LaGeN2 (C2/c) by r2SCAN => volume 16.0 Å³ per atom
C8H10K2O10 (P21/c) by r2SCAN+rVV10 => volume 9.6 Å³ per atom
Cs2Pd2NpSe4 (C2/m) by r2SCAN+rVV10 => volume 28.4 Å³ per atom
FeCoSb4 (P2/m) by r2SCAN => volume 20.3 Å³ per atom
AcVAsO6 (P312) by r2SCAN+U => volume 13.0 Å³ per atom
SrSbO3 (P21/c) by r2SCAN => volume 14.3 Å³ per atom
Ti12CuZn3 (P4/mmm) by r2SCAN => volume 16.0 Å³ per atom
ScCoNiSn (F-43m) by r2SCAN => volume 15.2 Å³ per atom
Cs3Mo2O7Br (P63/mmc) by r2SCAN => volume 22.9 Å³ per atom [experiment: volume 22.49 Å³/atom (293 K, diffraction)]
Os2OCl8 (C2/m) by r2SCAN+rVV10 => volume 24.7 Å³ per atom
Ta3Nb6Rh (P21/m) by r2SCAN => volume 17.5 Å³ per atom
Mg2AgAu4Al (R-3m) by r2SCAN => volume 17.0 Å³ per atom
Sr2Pd4Ga3Sn (P-4m2) by r2SCAN => volume 20.7 Å³ per atom
BaSb2S4 (P21/c) by r2SCAN+rVV10 => volume 26.5 Å³ per atom [experiment: volume 26.58 Å³/atom (diffraction)]
RbAcTe4 (P4/nbm) by r2SCAN+rVV10 => volume 38.9 Å³ per atom
AgMgSn2Te4 (P2/m) by r2SCAN+rVV10 => volume 28.1 Å³ per atom